1. Heusler Co2TiSn [Fm-3m]: AM05 energy of formation -0.4 eV per atom [experimental value: formation enthalpy -154 kJ/mol (powder, 298 K, high-temperature direct synthesis calorimetry)]
2. Pb7Bi4Se13 [C2/m]: revPBE energy of formation -0.5 eV per atom
3. ErPO4 [I4_1/amd, tetragonal]: RPBE lattice constant a 7.008 Å, lattice constant c 6.045 Å [experimental value: a = 6.863, c = 6.007 Å (zircon)]
4. columbite MnNb2O6: DFT (r2SCAN) lattice constant a 14.393 Å, lattice constant b 5.767 Å, lattice constant c 5.070 Å [experimental value: a = 14.424, b = 5.761, c = 5.084 Å (diffraction, on the paper's own axes)]
5. luberoite (Pt5Se4): revTPSS energy of formation -0.2 eV per atom [experimental value: formation enthalpy -63.4 kcal/mol (298 K)]
6. hexagonal Ce2O3: rVV10 energy of formation -3.5 eV per atom [experimental value: formation enthalpy -435 kcal/mol (La2O3 type, 298 K)]
7. LaB4 [P4/mbm, tetragonal]: vdW-DF3-opt2 volume 11 Å³ per atom [experimental value: volume 11.21 Å³/atom (diffraction)]
8. NaGe3P3 [Pmc21]: revPBE calculated least direct gap 1.52 eV
9. Cr5Ge3 [I4/mcm]: revPBE+D3 volume 12 Å³ per atom
10. rock-salt CoO [Fm-3m, cubic]: PBE+D3 (remark: D3 may have made this false) spin moment of Co 2.38 μB [experimental value: ordered moment 3.8 μB (rock salt, for Co)]
11. rock-salt HoN: r2SCAN+D4 lattice constant a 4.839 Å [experimental value: a = 4.874 Å (NaCl type)]
12. rhombohedral perovskite CsGeI3: rev-vdW-DF2 volume 42 Å³ per atom [experimental value: volume 42.79 Å³/atom (293 K, diffraction)]
13. portlandite (Ca(OH)2): r2SCAN+D4 highest phonon at Γ with LO-TO splitting 3815 cm⁻¹
14. SmBiW2O9 [Pnma]: BLYP lattice constant a 33.284 Å, lattice constant b 5.809 Å, lattice constant c 4.079 Å [experimental value: a = 32.38, b = 5.664, c = 3.996 Å (293 K, diffraction, on the paper's own axes)]
15. CdI2-type GeI2 [P-3m1]: DFT (r2SCAN) volume 38 Å³ per atom [experimental value: GeI2 (P-6m2): volume 32.94 Å³/atom (diffraction)]
16. HgSb4S8 [C2/c], on the r2SCAN+rVV10 structure: DFT (r2SCAN) electronic permittivity 10.2 [experimental value: electronic permittivity 7 (livingstonite, 295 K)]
17. HgIn2Te4 [I-42m]: PBE0 static permittivity 13 [experimental value: static permittivity 9.64 (defect stannite, single crystal, along c, 300 K, infrared reflectivity)]
18. phase II CsNO3: LAK volume 17 Å³ per atom [experimental value: volume 18.00 Å³/atom (diffraction)]
19. Pb2VO2(SeO3)2Cl [P21]: r2SCANh calculated band gap 2.4 eV [experimental value: Pb2VO2(SeO3)2Cl (monoclinic): band gap 2.41 eV]
20. Tb3Fe5O12 garnet: rev-vdW-DF2 (remark: 4f moments left out) spin moment of Fe 3.50 μB
21. CuAl2O4 [Fd-3m]: BEEF-vdW energy of formation -2.3 eV per atom [experimental value: formation enthalpy -2.6984 eV/atom (298 K)]
22. calcite-type NiCO3: RPBE spin moment of Ni 1.58 μB [experimental value: ordered moment 1.9 μB (for Ni, at 4.5 K, by neutron diffraction, on a powder)]
23. Cr5Si3 [I4/mcm]: r2SCAN+D3 (remark: in its own antiferromagnetic order) net moment 0.0 μB per atom
24. CrP4 [C2/c, monoclinic]: hybrid DFT (HSE06) Debye temperature 616 K